Relaxed structures from a DFT study of Sc on Ti's site in BaTiO3 (R3m)

They can include metastable forms and reference structures, such as a clean host or a free molecule. Learned potentials proposed many of the starting structures, and made any amorphous part.

A periodic cell (Ba12O36ScTi11, charge -1), relaxed in r2SCAN:
60
Lattice="-5.6797 6.5584 -4.6628 2.8399 8.198 4.6628 5.6797 6.5584 -4.6628" pbc="T T T"
Ba 0.002 13.118 -9.304
Ba -0.003 9.839 -6.978
O 1.496 12.254 -6.989
O -2.848 9.803 -6.91
O 2.85 9.799 -6.91
O 1.452 17.243 -6.918
Sc 0.004 13.112 -5.794
O -2.826 6.539 -4.593
Ba 0.001 6.545 -4.64
O 2.83 6.539 -4.594
O -1.395 9.02 -4.562
O 1.41 9.016 -4.572
O 4.274 9.047 -4.596
Ba -2.85 11.462 -4.646
Ba 2.857 11.465 -4.633
O 4.239 13.972 -4.567
O 2.844 16.393 -4.567
O 0.007 11.406 -4.536
O 1.479 13.978 -4.547
Ti 0.012 9.797 -3.532
Ti 5.672 9.784 -3.527
Ti 2.861 14.768 -3.547
Ba -0.002 3.283 -2.327
O 4.191 5.695 -2.327
O 1.391 5.759 -2.252
Ba -2.828 8.194 -2.321
Ba 2.835 8.209 -2.313
O 5.681 8.288 -2.323
O 4.233 10.693 -2.254
Ba 0.003 13.108 -2.294
Ba 5.676 13.105 -2.316
O -1.384 5.755 -2.248
O 0.006 8.185 -2.232
O -1.445 10.665 -2.242
O 1.447 10.667 -2.236
O -2.837 13.1 -2.226
O 2.841 13.114 -2.243
O -1.399 15.59 -2.225
O 1.401 15.602 -2.239
O 4.282 15.596 -2.239
Ti 0.004 6.507 -1.207
Ti -2.842 11.472 -1.234
Ti 2.839 11.51 -1.192
Ti -0.001 16.394 -1.233
Ti 5.679 16.399 -1.229
Ba 0.009 9.845 0.005
Ba 5.671 9.861 0.009
O 1.401 2.496 0.07
O 0 4.951 0.062
O 1.441 7.4 0.102
O 4.202 7.411 0.121
O 2.838 9.811 0.104
O -1.39 12.298 0.068
O 1.42 12.298 0.068
O 4.26 12.294 0.072
O 7.074 12.297 0.063
Ti 2.816 8.203 1.117
Ti -0.047 13.141 1.125
Ti 5.727 13.145 1.12
O 1.397 9.025 2.432

A periodic cell (Ba12O36ScTi11, charge +1), relaxed in r2SCAN with forces of up to 0.22 eV/Å left:
60
Lattice="-5.6797 6.5584 -4.6628 2.8399 8.198 4.6628 5.6797 6.5584 -4.6628" pbc="T T T"
Ba -0.028 9.844 -6.984
O 1.54 12.18 -6.965
O -2.854 9.792 -6.931
O 2.89 9.78 -6.913
O 1.461 17.245 -6.921
Sc 0.133 13.191 -6.016
Ti 2.707 8.291 -5.793
O -2.795 6.543 -4.55
O 2.81 6.541 -4.606
Ba -0.004 6.556 -4.639
O 4.266 9.031 -4.607
O -1.349 9.121 -4.581
O 1.415 9.098 -4.627
Ba 2.849 11.502 -4.618
O 1.541 14.017 -4.61
O 4.29 13.987 -4.584
O 2.867 16.419 -4.55
O -1.236 13.447 -4.484
O -0.497 12.082 -4.432
Ti 5.63 9.783 -3.552
Ti 2.873 14.788 -3.581
Ti 2.901 4.983 -3.527
Ti -0.061 9.713 -3.279
O 4.219 5.709 -2.422
O 1.371 10.666 -2.352
O 1.392 5.754 -2.27
Ba -2.823 8.202 -2.342
O 0.017 8.21 -2.274
Ba 2.831 8.199 -2.28
O 5.642 8.346 -2.33
O 4.222 10.688 -2.302
O 2.85 13.099 -2.251
Ba 5.654 13.12 -2.291
O -1.368 15.543 -2.255
O -1.359 5.759 -2.242
O -1.423 10.609 -2.217
O -2.825 13.085 -2.212
Ba 0.06 13.154 -2.174
O 1.42 15.612 -2.236
O 4.297 15.613 -2.236
Ti -0.006 6.435 -1.152
Ti -2.88 11.479 -1.215
Ti 2.908 11.555 -1.184
Ti 0.001 16.397 -1.249
Ba 2.726 4.84 0.004
O -0.041 4.948 0.039
Ba 5.683 9.859 0.022
O 4.225 12.25 0.02
O 7.066 12.279 0.044
Ba -2.828 14.757 -0.013
O 1.375 2.467 0.059
O 1.487 7.342 0.092
O 2.944 9.642 0.065
Ba 0.016 9.85 0.064
O 1.455 12.243 0.069
O -1.365 12.306 0.083
Ti -0.014 13.113 1.12
Ti 2.69 8.21 1.27
Ba 2.849 11.455 2.317
O 1.462 8.978 2.372

A periodic cell (Ba12O36ScTi11, charge +1), relaxed in r2SCAN with forces of up to 0.24 eV/Å left:
60
Lattice="-5.6797 6.5584 -4.6628 2.8399 8.198 4.6628 5.6797 6.5584 -4.6628" pbc="T T T"
Ba -0.006 9.851 -6.978
O 1.447 12.375 -6.997
O -2.824 9.808 -6.889
O 2.829 9.832 -6.921
Sc -0.051 13.095 -5.716
Ba 0.014 6.571 -4.659
O 4.328 9.057 -4.69
Ba -2.813 11.497 -4.672
O -2.809 6.548 -4.581
O 2.82 6.524 -4.601
O -4.215 8.999 -4.601
O -1.374 9.04 -4.552
O 1.415 9.033 -4.585
Ba 2.804 11.495 -4.635
O 1.473 13.991 -4.553
O 4.249 13.966 -4.586
O 2.857 16.384 -4.565
O 0.009 11.437 -4.548
Ba 0.057 16.437 -4.496
Ti 5.752 9.862 -3.78
Ti 2.875 14.773 -3.559
Ti -2.971 5.018 -3.487
Ti 0.002 9.815 -3.54
O 1.342 5.729 -2.254
O 4.186 5.731 -2.346
Ba 2.729 8.131 -2.335
Ba -2.819 8.242 -2.307
O -0.024 8.189 -2.254
O -4.16 10.713 -2.312
O 2.925 12.994 -2.263
Ba -0.015 13.127 -2.292
Ba 5.679 13.132 -2.298
O 4.281 15.595 -2.255
O -1.413 5.757 -2.24
O 5.465 8.567 -2.224
O 4.655 9.861 -2.153
O 1.539 10.633 -2.246
O -1.396 10.695 -2.233
O -2.835 13.129 -2.226
O -1.38 15.602 -2.22
O 1.44 15.572 -2.217
Ti -0.039 6.566 -1.252
Ti -2.849 11.489 -1.266
Ti 5.665 16.427 -1.256
Ti 0.014 16.379 -1.229
Ti 2.678 11.573 -1.016
Ba -0.027 9.854 0.01
O 4.27 12.227 0.008
O 1.425 12.318 0.049
Ba 8.492 14.755 -0.021
O -0.035 4.955 0.092
O 1.426 7.397 0.082
O 4.186 7.428 0.126
O 2.819 9.84 0.101
O -1.384 12.345 0.093
O 7.079 12.309 0.064
Ti 2.785 8.216 1.094
Ti 5.739 13.148 1.116
Ba 2.851 11.488 2.29
O 1.379 9.027 2.404

A periodic cell (Ba26O78ScTi25, charge -1), relaxed in r2SCAN:
130
Lattice="-2.8399 11.4772 -4.6628 -8.5196 -1.6396 -9.3255 -5.6797 6.5584 9.3255" pbc="T T T"
Ba -11.356 9.835 -13.981
O -9.862 8.971 -11.652
O -9.924 4.106 -11.569
Sc -11.36 9.833 -10.496
Ba -8.513 8.186 -9.328
O -8.52 3.273 -9.242
O -9.966 5.739 -9.228
O -11.365 8.126 -9.2
O -12.847 10.691 -9.205
O -9.879 10.695 -9.206
O -7.109 10.676 -9.232
O -14.214 13.101 -9.231
Ti -8.519 1.587 -8.229
Ti -11.357 6.53 -8.226
Ti -8.499 11.491 -8.229
O -8.521 0.089 -6.989
Ba -8.52 4.911 -6.998
Ba -11.355 9.837 -6.974
Ba -5.68 9.834 -6.991
O -9.979 2.489 -6.902
O -7.063 2.492 -6.905
O -11.37 4.896 -6.891
O -5.675 4.9 -6.9
O -12.812 7.388 -6.891
O -9.911 7.385 -6.89
O -7.119 7.386 -6.907
O -8.513 9.812 -6.902
O -12.762 12.312 -6.899
O -9.961 12.316 -6.891
Ti -11.362 3.27 -5.908
Ti -5.68 3.277 -5.912
Ti -8.496 8.207 -5.9
Ti -11.379 13.125 -5.897
Ba -8.518 1.645 -4.661
Ba -11.353 6.557 -4.663
Ba -5.684 6.562 -4.663
Ba -14.196 11.484 -4.657
Ba -8.519 11.469 -4.664
O -5.67 1.627 -4.571
O -9.915 4.106 -4.567
O -7.121 4.108 -4.57
O -4.235 4.118 -4.569
O -8.517 6.522 -4.569
O -12.759 9.028 -4.571
O -9.969 9.028 -4.571
O -7.098 9.013 -4.581
O -4.284 9.013 -4.602
O -11.358 11.441 -4.57
O -5.693 11.454 -4.601
O -15.594 13.935 -4.6
O -12.777 13.936 -4.579
O -9.91 13.949 -4.565
Ti -8.517 4.917 -3.578
Ti -2.839 4.916 -3.579
Ti -11.361 9.831 -3.573
Ti -5.637 9.858 -3.57
Ti -14.241 14.77 -3.562
Ba -11.355 3.278 -2.323
Ba -5.681 3.276 -2.326
Ba -14.197 8.2 -2.328
Ba -8.515 8.195 -2.341
Ba -2.835 8.195 -2.332
O -4.341 10.608 -2.328
Ba -11.371 13.115 -2.339
Ba -5.682 13.109 -2.336
O -4.238 0.838 -2.243
O -8.519 3.254 -2.242
O -2.846 3.254 -2.246
O -7.079 5.737 -2.235
O -4.282 5.746 -2.236
O -12.756 5.75 -2.241
O -9.957 5.753 -2.246
O -5.691 8.145 -2.241
O -11.352 8.168 -2.248
O -12.8 10.654 -2.242
O -9.93 10.669 -2.236
O -7.152 10.669 -2.242
O -14.189 13.063 -2.239
O -8.527 13.091 -2.237
O -12.731 15.592 -2.242
Ti -11.36 6.551 -1.252
Ti -8.528 11.473 -1.252
Ti -2.833 1.638 -1.25
Ti -5.678 6.551 -1.25
Ti -14.2 11.445 -1.236
Ba -8.523 4.908 -0.001
Ba -2.832 4.91 0.002
Ba -11.37 9.834 -0.003
Ba -5.691 9.828 -0.004
Ba -8.53 14.757 -0.001
O -4.281 2.471 0.098
O -1.41 2.478 0.062
O -11.344 4.896 0.064
O -5.681 4.888 0.098
O -12.791 7.397 0.063
O -9.916 7.391 0.096
O -7.126 7.39 0.096
O -4.244 7.375 0.099
O -8.523 9.811 0.094
O -12.754 12.313 0.094
O -9.969 12.306 0.093
O -7.095 12.311 0.094
O -11.361 14.732 0.092
Ti -5.682 3.277 1.084
Ti -8.523 8.195 1.082
Ti -11.358 13.111 1.083
Ti -5.707 13.125 1.093
Ba -11.361 6.554 2.328
Ba -5.682 6.555 2.336
Ba -8.526 11.477 2.335
O -7.113 4.115 2.428
O -4.24 4.11 2.429
O -8.518 6.537 2.424
O -9.959 9.031 2.424
O -7.079 9.032 2.426
O -5.689 11.452 2.432
O -9.915 13.946 2.414
O -7.128 13.943 2.42
O -8.52 16.371 2.422
Ti -8.519 4.916 3.412
Ti -5.68 9.838 3.415
Ti -8.523 14.757 3.413
Ba -8.515 8.203 4.663
O -7.073 5.755 4.759
O -4.285 5.754 4.762
O -5.682 8.175 4.759
O -7.124 10.671 4.758
O -8.522 13.092 4.758
Ti -5.677 6.558 5.743
O -7.121 7.39 7.085

A periodic cell (Ba26O78ScTi25, charge +1), relaxed in r2SCAN with forces of up to 0.11 eV/Å left:
130
Lattice="-2.8399 11.4772 -4.6628 -8.5196 -1.6396 -9.3255 -5.6797 6.5584 9.3255" pbc="T T T"
O -9.929 9.088 -11.658
O -9.947 4.126 -11.551
Sc -11.418 9.776 -10.384
Ba -8.532 8.205 -9.3
O -8.572 3.307 -9.223
O -9.987 5.749 -9.212
O -11.39 8.131 -9.191
O -12.874 10.706 -9.178
O -9.913 10.714 -9.205
O -7.13 10.684 -9.218
O -14.235 13.133 -9.206
Ti -8.466 1.659 -8.445
Ti -11.366 6.51 -8.19
Ti -8.522 11.5 -8.214
O -7.031 2.508 -6.958
Ba -8.526 4.938 -6.956
Ba -5.722 9.831 -6.974
O -8.756 0.365 -6.873
O -11.3 4.793 -6.892
O -5.69 4.919 -6.894
O -9.945 7.376 -6.88
O -7.15 7.377 -6.899
Ba -11.375 9.842 -6.94
O -8.538 9.808 -6.898
O -12.776 12.322 -6.866
O -9.967 12.318 -6.854
O -9.561 1.645 -6.809
Ti -5.71 3.28 -5.927
Ti -8.52 8.217 -5.887
Ti -11.412 13.13 -5.845
Ti -11.569 3.354 -5.649
Ba -11.375 6.584 -4.651
Ba -5.707 6.565 -4.651
Ba -8.546 11.469 -4.654
Ba -2.876 11.457 -4.66
O -5.686 1.63 -4.562
O -9.932 4.045 -4.609
O -7.145 4.114 -4.565
O -4.252 4.137 -4.555
O -8.552 6.509 -4.56
O -12.777 9.042 -4.571
O -9.993 9.036 -4.561
O -7.13 9.005 -4.584
O -4.314 9.021 -4.586
Ba -14.228 11.497 -4.648
O -5.71 11.451 -4.597
O -12.792 13.947 -4.557
O -15.613 13.962 -4.571
Ba -8.481 1.666 -4.474
O -11.379 11.459 -4.546
O -9.915 13.961 -4.538
Ti -8.529 4.924 -3.56
Ti -2.869 4.936 -3.581
Ti -11.377 9.842 -3.563
Ti -5.663 9.861 -3.559
Ti -14.271 14.808 -3.548
Ba -14.228 8.23 -2.399
Ba -11.379 3.28 -2.265
Ba -5.711 3.291 -2.319
O -9.977 5.739 -2.266
Ba -8.533 8.201 -2.332
Ba -2.871 8.2 -2.323
O -4.364 10.636 -2.316
Ba -5.809 13.046 -2.318
Ba -11.392 13.13 -2.317
O -4.247 0.842 -2.239
O -2.869 3.245 -2.242
O -8.536 3.262 -2.209
O -12.774 5.748 -2.249
O -7.106 5.739 -2.237
O -4.302 5.748 -2.21
O -5.709 8.149 -2.228
O -11.379 8.172 -2.244
O -12.841 10.68 -2.223
O -9.963 10.673 -2.23
O -7.189 10.657 -2.232
O -14.235 13.114 -2.224
O -8.553 13.092 -2.226
O -12.758 15.604 -2.225
Ti -11.369 6.545 -1.272
Ti -14.232 11.511 -1.255
Ti -2.912 1.682 -1.215
Ti -5.706 6.565 -1.236
Ti -8.566 11.465 -1.24
O -1.37 2.478 -0.028
Ba -8.54 4.925 0.014
Ba -2.895 4.928 0.015
Ba -5.726 9.821 0.016
Ba -11.351 9.863 -0.008
Ba -8.586 14.739 0.029
O -4.274 2.466 0.084
O -11.349 4.901 0.068
O -5.691 4.881 0.122
O -12.757 7.347 0.053
O -9.928 7.397 0.091
O -7.138 7.392 0.103
O -4.257 7.372 0.125
O -8.546 9.822 0.099
O -12.787 12.317 0.102
O -9.995 12.311 0.1
O -7.115 12.327 0.109
O -11.386 14.739 0.102
Ti -5.719 3.285 1.111
Ti -8.549 8.201 1.087
Ti -11.397 13.11 1.095
Ti -5.74 13.135 1.114
Ba -5.724 6.572 2.341
Ba -8.55 11.481 2.345
O -7.113 4.123 2.445
O -8.543 6.541 2.436
Ba -11.351 6.577 2.35
O -9.959 9.043 2.427
O -7.091 9.037 2.428
O -5.709 11.458 2.431
O -9.937 13.961 2.425
O -7.152 13.956 2.437
O -8.538 16.384 2.433
O -4.162 4.083 2.451
O -4.304 9.007 2.454
Ti -8.551 4.92 3.43
Ti -5.704 9.853 3.41
Ti -8.561 14.759 3.426
O -4.289 5.745 4.735
Ba -8.56 8.225 4.657
O -7.087 5.757 4.77
O -5.707 8.164 4.77
O -7.148 10.681 4.758
O -8.548 13.111 4.765
Ti -5.832 6.629 5.846
O -7.126 7.372 7.051

A periodic cell (Ba12O36ScTi11, charge +1), relaxed in HSE06:
60
Lattice="-5.6797 6.5584 -4.6628 2.8399 8.198 4.6628 5.6797 6.5584 -4.6628" pbc="T T T"
O 1.448 12.372 -6.99
O -2.824 9.784 -6.879
O 2.821 9.82 -6.908
Sc -0.058 13.077 -5.718
Ba 0.014 6.581 -4.678
O 4.334 9.054 -4.692
O -2.812 6.541 -4.559
O 2.818 6.505 -4.587
O -4.219 9 -4.597
O 1.396 9.046 -4.561
Ba 2.805 11.495 -4.638
O 4.234 13.976 -4.565
O 2.858 16.369 -4.552
O -1.363 9.054 -4.532
O 0.008 11.436 -4.537
O 1.476 13.987 -4.54
Ba 0.066 16.441 -4.509
Ti 5.734 9.844 -3.801
Ti -0.002 9.805 -3.574
Ti 2.876 14.782 -3.596
Ti -2.993 5.041 -3.505
Ba 2.732 8.134 -2.356
O 4.178 5.721 -2.33
Ba -2.813 8.255 -2.325
O -4.139 10.723 -2.292
Ba -0.022 13.14 -2.292
Ba 5.684 13.145 -2.313
Ba 2.83 18.036 -2.34
O 1.322 5.744 -2.233
O -1.412 5.766 -2.222
O -0.025 8.181 -2.237
O 5.484 8.552 -2.233
O 4.696 9.786 -2.152
O 1.569 10.644 -2.211
O -1.398 10.709 -2.213
O 2.933 12.983 -2.235
O -2.829 13.124 -2.217
O -1.368 15.604 -2.211
O 1.423 15.579 -2.201
O 4.288 15.604 -2.237
Ti -0.045 6.555 -1.284
Ti -2.84 11.501 -1.309
Ti 0.003 16.381 -1.263
Ti 5.673 16.435 -1.305
Ti 2.657 11.6 -1.015
Ba 2.838 4.932 -0.023
Ba -0.03 9.853 -0.008
O 4.279 12.226 0.032
O -0.042 4.943 0.113
O 1.442 7.412 0.097
O 4.184 7.423 0.13
O 2.823 9.835 0.124
O 1.427 12.323 0.056
O 7.072 12.317 0.077
O -1.373 12.359 0.112
Ti 2.785 8.222 1.055
Ti 5.755 13.152 1.078
Ba 2.851 11.494 2.284
O 1.367 9.034 2.413
Ba 2.806 8.192 4.613

A periodic cell (Ba12O36ScTi11, charge -1), relaxed in HSE06 with forces of up to 0.19 eV/Å left:
60
Lattice="-5.6797 6.5584 -4.6628 2.8399 8.198 4.6628 5.6797 6.5584 -4.6628" pbc="T T T"
O 1.494 12.255 -6.973
O -2.842 9.782 -6.891
O 2.846 9.78 -6.886
O 1.469 17.253 -6.895
Sc 0.001 13.108 -5.819
Ba -5.675 6.56 -4.661
Ba 2.862 11.467 -4.656
O -2.827 6.528 -4.575
O 2.834 6.528 -4.575
O 4.284 9.052 -4.576
O -1.383 9.022 -4.541
O 1.394 9.021 -4.546
O 0.004 11.394 -4.523
O 1.485 13.984 -4.531
O 4.227 13.979 -4.544
O 2.845 16.38 -4.546
Ti 0.008 9.794 -3.575
Ti 5.671 9.766 -3.566
Ti 2.861 14.772 -3.591
O 4.192 5.695 -2.311
Ba -2.832 8.191 -2.344
Ba 2.834 8.208 -2.334
O 5.679 8.29 -2.311
Ba 0.011 13.106 -2.309
Ba 5.671 13.102 -2.337
Ba 2.84 18.041 -2.342
O -1.372 5.764 -2.221
O 1.374 5.767 -2.225
O 0.003 8.173 -2.211
O -1.456 10.671 -2.222
O 1.458 10.676 -2.21
O 4.216 10.704 -2.225
O -2.832 13.088 -2.212
O 2.837 13.101 -2.219
O -1.387 15.59 -2.21
O 1.394 15.607 -2.22
O 4.29 15.603 -2.219
Ti -2.838 11.476 -1.277
Ti 0.001 16.39 -1.28
Ti 5.679 16.394 -1.274
Ti 0.001 6.507 -1.244
Ti 2.838 11.517 -1.233
Ba 2.818 4.902 -0.014
Ba 0.014 9.852 -0.016
Ba 5.668 9.872 -0.018
Ba 2.843 14.731 0.006
O 1.391 2.5 0.088
O -0.002 4.933 0.091
O 1.452 7.405 0.125
O 4.199 7.414 0.134
O 2.839 9.797 0.125
O -1.381 12.306 0.086
O 1.405 12.309 0.101
O 4.279 12.304 0.102
O 7.066 12.308 0.082
Ti 2.819 8.203 1.074
Ti -0.059 13.149 1.087
Ti 5.74 13.153 1.083
Ba 2.841 11.49 2.311
O 1.39 9.029 2.452

A periodic cell (Ba12O36ScTi11, net moment 1 μB), relaxed in HSE06 with forces of up to 0.13 eV/Å left:
60
Lattice="-5.6797 6.5584 -4.6628 2.8399 8.198 4.6628 5.6797 6.5584 -4.6628" pbc="T T T"
O -1.436 12.185 -7.069
Ba 0.003 9.814 -6.97
O 1.515 12.247 -6.984
O -2.861 9.775 -6.868
O 2.841 9.77 -6.89
O 1.466 17.306 -6.811
Sc 0.018 13.101 -5.831
Ba 2.859 11.461 -4.659
O -2.835 6.508 -4.575
O 2.8 6.55 -4.56
O 1.39 9.024 -4.553
O 4.287 9.059 -4.574
O 4.252 13.961 -4.566
O -1.384 9.013 -4.544
O 0.003 11.395 -4.538
O 1.497 13.974 -4.547
O 2.87 16.367 -4.544
O 1.399 18.881 -4.546
Ti 0.006 9.787 -3.594
Ti 5.645 9.771 -3.558
Ti 2.857 14.785 -3.596
Ti 2.717 5.057 -3.485
Ba -2.846 8.196 -2.346
Ba 2.831 8.237 -2.318
O 5.679 8.297 -2.318
Ba 0.027 13.126 -2.324
Ba 5.668 13.111 -2.346
O -1.35 5.766 -2.219
O 1.423 5.753 -2.244
O 0.014 8.165 -2.21
O -1.433 10.661 -2.243
O 1.466 10.675 -2.217
O 4.224 10.698 -2.233
O -2.801 13.089 -2.215
O 2.845 13.093 -2.222
O -1.39 15.59 -2.213
O 1.395 15.604 -2.239
O 4.286 15.585 -2.228
Ti -2.747 11.478 -1.291
Ti 2.819 11.508 -1.254
Ti -0.012 16.403 -1.28
Ti 5.666 16.386 -1.278
Ti -0.058 6.542 -1.2
Ba -0.003 0.035 -0.005
Ba 2.81 4.899 0.003
Ba 0.031 9.843 -0.006
Ba 5.656 9.846 -0.001
Ba 2.799 14.751 -0.004
O 1.395 2.508 0.114
O 0.012 4.951 0.081
O 1.465 7.404 0.123
O 4.201 7.399 0.102
O 2.845 9.795 0.127
O -1.404 12.294 0.082
O 1.422 12.303 0.095
O 4.332 12.306 0.097
Ti 2.832 8.194 1.071
Ti -0.065 13.144 1.081
Ba 2.819 11.475 2.326
O 1.383 9.019 2.457

A periodic cell (Ba12O36ScTi11, charge +1), relaxed in DD-RSH-CAM:
60
Lattice="-5.6797 6.5584 -4.6628 2.8399 8.198 4.6628 5.6797 6.5584 -4.6628" pbc="T T T"
O 1.452 12.362 -6.987
O -2.823 9.775 -6.882
O 2.819 9.812 -6.904
Sc -0.057 13.068 -5.714
Ba 0.013 6.588 -4.679
O 4.341 9.052 -4.701
O -2.819 6.54 -4.556
O 2.819 6.497 -4.584
O -4.217 9.004 -4.61
O 1.391 9.049 -4.551
Ba 2.807 11.496 -4.636
O 4.228 13.977 -4.558
O -1.359 9.056 -4.529
O 0.008 11.431 -4.531
O 1.481 13.988 -4.533
Ba 0.063 16.441 -4.518
O 2.856 16.362 -4.549
Ti 5.736 9.837 -3.815
Ti -0.006 9.806 -3.574
Ti 2.874 14.788 -3.596
Ti -2.993 5.043 -3.506
Ba 2.733 8.136 -2.356
O 4.173 5.713 -2.332
Ba -2.812 8.256 -2.327
O 5.506 8.541 -2.259
O -4.128 10.728 -2.29
Ba -0.025 13.144 -2.292
Ba 5.682 13.147 -2.317
Ba 2.83 18.032 -2.343
O -1.412 5.774 -2.22
O 1.314 5.754 -2.227
O -0.026 8.181 -2.235
O 4.723 9.762 -2.172
O -1.402 10.712 -2.21
O 1.573 10.653 -2.195
O 2.927 12.98 -2.217
O -2.828 13.123 -2.219
O -1.363 15.604 -2.213
O 1.418 15.583 -2.203
O 4.292 15.607 -2.235
Ti -0.05 6.557 -1.285
Ti -2.838 11.505 -1.313
Ti -0.001 16.381 -1.266
Ti 5.676 16.436 -1.308
Ti 2.647 11.61 -1.001
Ba 2.834 4.932 -0.027
Ba -0.033 9.853 -0.008
O 4.274 12.231 0.041
O -0.039 4.935 0.108
O 1.445 7.418 0.1
O 4.178 7.428 0.126
O 2.822 9.836 0.127
O 1.42 12.329 0.066
O 7.065 12.319 0.075
O -1.372 12.364 0.115
Ti 2.785 8.224 1.052
Ti 5.758 13.151 1.077
Ba 2.851 11.496 2.284
O 1.362 9.035 2.413
Ba 2.808 8.186 4.608

A periodic cell (Ba12O36ScTi11, charge -1), relaxed in DD-RSH-CAM:
60
Lattice="-5.6797 6.5584 -4.6628 2.8399 8.198 4.6628 5.6797 6.5584 -4.6628" pbc="T T T"
O 1.503 12.251 -6.983
O -2.842 9.772 -6.885
O 2.846 9.768 -6.882
O 1.475 17.257 -6.891
Sc 0 13.111 -5.834
Ba 2.865 11.463 -4.659
O -2.829 6.52 -4.572
O 2.832 6.521 -4.573
O 4.288 9.054 -4.574
O -1.381 9.026 -4.536
O 1.391 9.025 -4.541
O 0.005 11.395 -4.525
O 1.487 13.982 -4.533
O 4.221 13.979 -4.537
O 2.845 16.375 -4.542
Ti 0.006 9.799 -3.583
Ti 5.674 9.769 -3.575
Ti 2.856 14.773 -3.595
O 4.181 5.69 -2.321
Ba -2.829 8.196 -2.343
Ba 2.833 8.211 -2.335
O 5.678 8.301 -2.324
Ba 0.008 13.106 -2.31
Ba 5.674 13.098 -2.338
Ba 2.839 18.038 -2.339
O -1.366 5.769 -2.216
O 1.369 5.771 -2.22
O 0.003 8.175 -2.209
O -1.459 10.677 -2.218
O 1.46 10.681 -2.208
O 4.211 10.707 -2.222
O -2.831 13.083 -2.208
O 2.836 13.095 -2.215
O -1.382 15.59 -2.205
O 1.389 15.605 -2.215
O 4.292 15.6 -2.217
Ti -2.837 11.478 -1.277
Ti 0.001 16.387 -1.28
Ti 5.68 16.389 -1.276
Ti 0.002 6.517 -1.247
Ti 2.838 11.515 -1.239
Ba 0.001 0.002 0
Ba 2.817 4.901 -0.014
Ba 0.013 9.851 -0.018
Ba 5.668 9.874 -0.019
Ba 2.842 14.738 0.009
O 1.388 2.5 0.09
O -0.002 4.934 0.089
O 1.459 7.408 0.128
O 4.197 7.414 0.131
O 2.837 9.79 0.13
O -1.376 12.31 0.089
O 1.406 12.31 0.102
O 4.276 12.306 0.104
O 7.062 12.309 0.085
Ti 2.824 8.201 1.072
Ti -0.056 13.148 1.085
Ti 5.739 13.152 1.078
Ba 2.843 11.489 2.312
O 1.386 9.028 2.453

A periodic cell (Ba12O36ScTi11, net moment 1 μB), relaxed in DD-RSH-CAM with forces of up to 0.19 eV/Å left:
60
Lattice="-5.6797 6.5584 -4.6628 2.8399 8.198 4.6628 5.6797 6.5584 -4.6628" pbc="T T T"
Ba 0.006 9.809 -6.969
O 1.512 12.241 -6.992
O -2.855 9.771 -6.865
O 2.838 9.758 -6.89
O 1.485 17.304 -6.816
Sc 0.005 13.097 -5.836
Ba 2.855 11.458 -4.663
O -2.838 6.5 -4.576
O 2.802 6.548 -4.551
O 1.384 9.022 -4.552
O 4.29 9.062 -4.571
O 4.257 13.957 -4.568
O 1.404 18.869 -4.564
O -1.381 9.011 -4.543
O 0.003 11.382 -4.54
O 1.505 13.978 -4.548
O 2.876 16.358 -4.548
Ti 0 9.787 -3.594
Ti 5.646 9.769 -3.559
Ti 2.858 14.787 -3.601
Ti 2.708 5.078 -3.459
O 4.222 5.636 -2.396
Ba -2.85 8.195 -2.355
O 1.417 5.753 -2.251
Ba 2.829 8.251 -2.315
O 5.679 8.3 -2.324
Ba 0.034 13.125 -2.33
Ba 5.668 13.109 -2.346
O -1.35 5.772 -2.213
O 0.013 8.153 -2.202
O -1.42 10.657 -2.247
O 1.474 10.68 -2.212
O 4.22 10.706 -2.225
O -2.793 13.083 -2.219
O 2.849 13.092 -2.219
O -1.386 15.591 -2.214
O 1.391 15.605 -2.238
O 4.291 15.585 -2.228
Ti -2.737 11.473 -1.307
Ti 2.823 11.516 -1.254
Ti -0.014 16.403 -1.287
Ti 5.664 16.382 -1.277
Ti -0.066 6.542 -1.196
Ba 0.001 0.043 -0.01
Ba 2.808 4.902 0
Ba 0.036 9.845 -0.008
Ba 5.656 9.845 -0.007
Ba 2.794 14.751 -0.007
O 1.387 2.507 0.11
O 0.012 4.944 0.087
O 1.47 7.407 0.127
O 4.202 7.411 0.109
O 2.847 9.793 0.134
O -1.409 12.297 0.08
O 1.411 12.307 0.101
O 4.345 12.312 0.107
Ti 2.833 8.196 1.072
Ti -0.077 13.145 1.08
Ba 2.817 11.478 2.329
O 1.376 9.021 2.463
